Calculated properties

Formula	Space group	System	Method	Remark	Result	experiment
AsCuGeS	Cc, monoclinic	-	DFT-HSE06	-	calculated band gap 0.98 eV	-
zinc-blende SrO	F-43m	-	r²SCAN+U	-	net moment 0.00 μB/atom	-
YZr3N4 (yttrium zirconium nitride)	Pm-3m, cubic	fluorine in an interstitial position	DFT-r2SCAN	-	binding energy of one added F atom 1.10 eV; volume that one added F atom takes up 12.9 Å³; change of the cell's net moment with one F atom added 0.00 μB	-
(111)-oriented Bi2O7Pt2 pyrochlore surface	-	-	DFT-r2SCAN	may be polar	surface energy 1.16 J/m2	-
Sc3Cu2Ag intermetallic	P4/mmm, tetragonal	-	r²SCAN+rVV10	-	energy of formation -0.26 eV/atom	-
CGd2N6Si4	P21/c, monoclinic	-	PBEsol ΔSCF, scaled to measurement	-	estimated energy of Ce³⁺'s lowest 4f-5d absorption 2.62 eV	-
(11-20)-oriented wurtzite CdS surface	-	-	DFT-r2SCAN	-	adsorption energy of whole H2 in r2SCAN -0.06 eV	-
K2O2 (potassium oxide)	Cmce, orthorhombic	no spin	DFT-r2SCAN	-	density 2.43 g/cm³; cohesive energy 3.03 eV/atom	K2O2 (Cmce): density = 2.4 g/cm³
Zr3PbC (zirconium lead carbide)	Pm-3m, cubic	-	DFT-r2SCAN	-	shear modulus 24 GPa; Young's modulus 68 GPa	-
PrPdIn intermetallic	P-62m, hexagonal	(20-21) slab	DFT-r2SCAN	-	surface energy 1.06 J/m2	-
orthorhombic IrSi	-	single gallium impurity atom	DFT-r2SCAN	-	heat of solution of Ga on Ir's site 0.55 eV; heat of solution of Ga on Ir's site at saturation 0.88 eV; change of volume by one atom of Ga on Ir's site 3.7 Å³; binding energy of Ga on Ir's site with a vacancy -0.34 eV	-
ClCu31Si4	Pmm2, orthorhombic	no spin	DFT-r2SCAN	-	energy of formation 0.02 eV/atom	-
Ca2CdAs2 (calcium cadmium arsenide)	Cmc21, orthorhombic	-	an optimally tuned hybrid (PBE-based, with a spin-orbit correction)	-	calculated excess of the least direct gap over the band gap, by the optimally tuned hybrid 0.00 eV	-
Hg4MnSeTe4	I-4, tetragonal	-	DFT-PBEsol	-	bulk modulus 44 GPa	-
DyMoO4Br	P-1	-	DFT-HSE06	-	volume 17.9 Å³/atom	-
Sr6NbO8	Fm-3m	-	DFT-r2SCAN	-	net moment 0.00 μB/atom	-